Computed values

formula & symmetry & case & theory & remark & result & experiment \\
\hline
Si$_{4}$TiV(110) slab & F222, no. 22 & 4.0 Å film & r2SCAN meta-GGA & - & density of electronic states g(E) within roughly 0.2 eV on either side of the Fermi level 0.668 states/eV per atom & - \\
MnO$_{3}$Zn$_{2}$ & Cc, no. 9 & - & HISS & - & theoretical width of the largest electronic gap close to E$_{F}$ 2.772 eV; theoretical gap between the highest occupied and lowest unoccupied levels 2.772 eV; highest spin moment of any atom 4.244 Bohr magnetons & - \\
HfTaSnSe6 & Cm & neutral H interstitial, 27-atom cell & HSE06+D3(BJ) & - & density of electronic states g(E) within roughly 0.4 eV on either side of the Fermi level 0.157 states/eV per atom & - \\
Cl$_{6}$CsMnV & P312, no. 149 & - & r2SCAN meta-GGA & - & heat of formation -1.78 eV atom⁻¹ & - \\
Ca2AlBiO6 & P21/c & Mo substituting for Bi, 1 in 4 & HSE06 hybrid DFT & - & theoretical width of the largest electronic gap close to E$_{F}$ 2.046 eV; theoretical gap between the highest occupied and lowest unoccupied levels 0.985 eV; total magnetic moment per cell 1 Bohr magnetons; highest spin moment of any atom 0.178 Bohr magnetons & - \\
La$_{3}$RuSn & P2$_{1}$/m, no. 11 & - & DFT (PBEsol) & without LO-TO splitting & ω$_{max}$(Γ) 166 cm^-1 & - \\
AgNiRu$_{2}$ & Cmmm, no. 65 & Ir$_{\mathrm{Ru}}$ defect, 1 in 18 & r2SCAN+SOC & - & density of electronic states g(E) within roughly 0.4 eV on either side of the Fermi level 1.338 states/eV per atom & - \\
Zr3Cr2N5 & C2/m & (100) surface, 13.1 Å film & DFT (PBEsol) & - & vacuum work function 4.44 eV & - \\
GaInPSb & I2$_{1}$2$_{1}$2$_{1}$, no. 24 & Ga$_{\mathrm{Sb}}^{0}$ defect, 32-atom cell & r2SCAN meta-GGA & - & mean radial displacement of the defect's first coordination shell (positive outward) -0.121 Å; maximum displacement of a host atom from its unrelaxed position 0.144 Å & - \\
delafossite CuGaO2 & R-3m & Pd substituting for Cu, 7.69% Pd & DFT (PBEsol) & - & theoretical width of the largest electronic gap close to E$_{F}$ 0.332 eV; theoretical gap between the highest occupied and lowest unoccupied levels 0.000 eV & undoped CuGaO2 (R-3m): band gap = 2.55 eV (powder, optical absorption) \\
Cu$_{3}$Zr$_{5}$ & P4/mmm, no. 123 & - & HSE06 hybrid DFT & - & density of electronic states g(E) within roughly 0.4 eV on either side of the Fermi level 0.657 states/eV per atom & - \\
C$_{3}$N$_{3}$NbTi$_{5}$ & P3m1, no. 156 & P$_{\mathrm{N}}$ defect (site 3 of 3), 1 in 12 & SevenNet-l3i5 (machine-learned potential) & - & substitutional energy 2.35 eV & - \\
BGa$_{4}$NP$_{4}$ & Cm, no. 8 & - & PET-MAD-S 1.6 (machine-learned potential) & - & heat of formation -0.35 eV atom⁻¹ & - \\
Ag$_{5}$HfMg$_{4}$(101) slab & P4/mmm, no. 123 & 9.4 Å film & r2SCAN meta-GGA & - & vacuum work function 3.71 eV & - \\
B3P2As & Pmm2 & neutral As-on-B antisite (site 3 of 4), 24-atom cell, from the pure elements & SevenNet-l3i5 (machine-learned potential) & - & E$_{form}$ 1.46 eV & - \\
Ru$_{4}$VZr$_{5}$(101) slab & P4/mmm, no. 123 & 12.7 Å film & DFT (PBEsol) & - & vacuum work function 3.76 eV & - \\
CuIrRu(100) slab & P4/nmm, no. 129 & 10.7 Å film & r2SCAN meta-GGA & - & vacuum work function 4.57 eV & - \\
AgInIrMg & F-43m, no. 216 & - & r2SCAN meta-GGA & - & density of electronic states g(E) within roughly 0.4 eV on either side of the Fermi level 0.369 states/eV per atom & - \\
Ni$_{5}$Sn$_{5}$Ta$_{4}$ & I-4, no. 82 & Ar$_{\mathrm{i}}^{0}$ defect, 28-atom cell & HSE06 hybrid DFT & - & theoretical width of the largest electronic gap close to E$_{F}$ 0.525 eV; theoretical gap between the highest occupied and lowest unoccupied levels 0.525 eV & - \\
Ca$_{4}$Mg$_{5}$Sc(110) slab & P4/mmm, no. 123 & 10.7 Å film & DFT (PBEsol) & - & specific surface energy 0.70 J/m^2 & - \\
BeGe$_{2}$N$_{4}$Zn & Ama2, no. 40 & - & HSE06 hybrid DFT & - & theoretical energy band gap 3.09 eV & - \\
Al$_{2}$AsB$_{3}$P$_{4}$(11-20) slab & R3m, no. 160 & 6.9 Å film & DFT (PBEsol) & - & theoretical min. direct gap 0.816 eV & - \\
scheelite scandium vanadate & - & - & GW (G₀W₀@r2SCAN) & - & theoretical width of the largest electronic gap close to E$_{F}$ 4.266 eV; theoretical gap between the highest occupied and lowest unoccupied levels 4.266 eV & ScVO4 (I41/amd): optical gap = 3.49 eV (77 K, lowest band of the luminescence excitation spectrum) \\
BaCu2GaS4 & I-42m & neutral C interstitial, 32-atom cell & HSE06 hybrid DFT & - & density of electronic states g(E) within roughly 0.4 eV on either side of the Fermi level 0.243 states/eV per atom & - \\